DFT results

crystal, space group, system, theory, formation energy per atom [eV atom⁻¹], expt.
ScCuSb, P6̄m2, -, r²SCAN, -0.62, -
Pd30Rh6Te23, P1, -, r²SCAN, -0.33, -
Ca₁₀O(PO₄)₆, P6̄, -, r²SCAN, -3.14, -
Na₃Bi₂O₆, C2, -, r²SCAN, -1.37, -
alpha′-gallium(III) sulfide, Cc, -, r²SCAN, -0.81, "formation enthalpy -516 kJ/mol (298 K, thermochemical tables)"
CdIn₄Sb₄Se, R3m, -, r2SCAN+rVV10, -0.29, -
Ho₄Si₃B₈, P4/mbm, -, r²SCAN, -0.60, -
Li₇BiS₂, I4₁/amd, -, r2SCAN+rVV10, -1.07, -
K₃Ag₃Bi₂, R3̄m, -, r²SCAN, -0.34, -
CsW₂O₆, R3m, treated as non-magnetic, r²SCAN, -2.34, -
CsTaTeO₆, Imma, -, HSE06, -2.01, -
AuAlF₈, P2₁, -, r2SCAN+rVV10, -2.13, -
AgBi₂₃Al₈O₄₈, Pm, -, r2SCANh, -1.64, -
KBe₆I₁₃, R3̄, -, r2SCAN+rVV10, -0.67, -
GaZr₄P₂Te₄, P2/m, -, r²SCAN, -1.15, -
Ir₃Si, I4/mcm, -, BEEF-vdW, -0.37, formation enthalpy -36.7 kcal/mol (298 K)
thorium monocarbide (ThC), P6₃/mmc, -, GGA-PBEsol, -0.15, "ThC (NaCl type, Fm-3m): formation enthalpy -125 kJ/mol"
CaCO₃·H₂O, Cmcm, -, r2SCAN+rVV10, -1.90, -
trigonal barium disilicide, -, -, r²SCAN, -0.42, BaSi2 (Pnma): formation enthalpy -36.6 kcal/mol (298 K)
Cs₂GeCl₄, Fmm2, -, r2SCAN+rVV10, -1.80, -
V₁₅AlB₁₆, Pmm2, -, r²SCAN, -0.85, -
TaW₂Pd, P4/mmm, -, r²SCAN, -0.20, -
CsMgBi, P6₃/mmc, -, r2SCAN+rVV10, -0.51, -
MgF2, P2/m, -, r2SCAN+rVV10, -3.78, MgF2 (P42/mnm): formation enthalpy -1124 kJ/mol (quoted CODATA key value)
Li₃Mg₂NbO₆, C2/m, -, HSE06, -2.60, -
Y₄Si₃, I4̄3d, -, r²SCAN, -0.83, -
HfPd₂Hg₂, P4/nmm, -, r2SCAN+rVV10, -0.49, -
Na₄Pb₂Si₃O₁₂, R3̄c, -, r²SCAN, -2.15, -
Th₂MgZnAs₂N₂, P4̄m2, -, r²SCAN, -1.42, -
La5YIr3, Cm, -, r²SCAN, -0.69, -
Na16Ce9O25(O2), Cm, -, r²SCAN, -2.64, -
Ru7RhPt2, R3m, -, r²SCAN, -0.01, -